Calculated properties

tetragonal ordered Mg0.5Hg0.5Te (space group P-4m2, tetragonal), neutral interstitial Li (Li_i), 32-atom supercell; r²SCAN+D3(BJ)-ATM; calculated widest gap near the Fermi level 1.044 eV; calculated gap between filled and empty levels 0.000 eV
monoclinic Cl1 La1 O2 Pb1 (space group P2_1/m, monoclinic), (0 1 0) facet, 8.2 Å slab; r²SCAN; ionization energy 5.17 eV
trigonal Br6 K1 Na1 Te1 (space group P312, trigonal); PET-OMat-S (machine-learned potential); volume 39.0 Å³/atom
CuIn3 (space group P21/m), (010) surface, 11.8 Å film; r²SCAN; mean distance to the nearest neighbour 2.729 Å; distance between the film's outermost nuclei 11.12 Å; shortest distance between two atoms 2.692 Å
NiAs-type NbS (space group P63/mmc); r²SCAN+D3(BJ)-ATM; density of states within about 0.2 eV of the Fermi level 0.643 states/eV per atom; mean Fermi velocity 5.612 10⁵ m/s
delafossite ScCuO2 (space group R-3m), (11-20) surface, 4.8 Å film; HISS; calculated smallest direct gap 3.932 eV; vs observed: bulk ScCuO2 (3-layer polytype, R-3m): optical gap = 3.88 eV (powder, UV-vis absorption spectra)
tetragonal Ca8 Sb5 Te1 (space group I-4, tetragonal), neutral Sb vacancy (V_Sb) (site 2 of 2), 28-atom supercell; HSE (remark: doubtful: the average over energy may be far from the value at the Fermi level itself, and can even change the other way); density of states within about 0.4 eV of the Fermi level 0.102 states/eV per atom
tetragonal As1 S1 Sc1 (space group P4/nmm, tetragonal), (1 0 0) facet, 9.1 Å slab; LDA (remark: doubtful: it includes the strain energy of another functional's geometry); surface energy 1.17 J/m2
delafossite LaCuO2 (space group R-3m, rhombohedral), Cd at the Cu position (Cd_Cu), 25% Cd-doped; WC; net spin moment of the cell 0.979 μB; largest spin moment on one atom 0.340 μB
orthorhombic In1 Po1 Rb1 (space group Cmcm, orthorhombic), (0 0 1) facet, 5.5 Å slab; GGA-PBEsol; surface energy 0.27 J/m2
hexagonal Au3 Cu2 In3 Pd1 (space group P-62m, hexagonal), (10-10) facet, 6.6 Å slab; r²SCAN; calculated band gap 0.00 eV
SrMg5Sn2O (space group Cm); r²SCAN; formation energy -0.69 eV/atom
orthorhombic Se4 Sn1 Zr1 (space group Pmn2_1, orthorhombic); TM; density of states within about 0.4 eV of the Fermi level 0.271 states/eV per atom
Pd3Ni3In14 (space group R3m), Pt substituting for Ni, 1 in 6; mBEEF; density of states within about 0.4 eV of the Fermi level 0.256 states/eV per atom
monoclinic Mg3 S1 Sn1 Te3 (space group Cm, monoclinic); PET-MAD-S 1.6 (machine-learned potential); elastic Debye temperature 246.0 K
BiF2Cl (space group Cmcm), (001) surface, 10.8 Å film; r²SCAN; calculated band gap 3.96 eV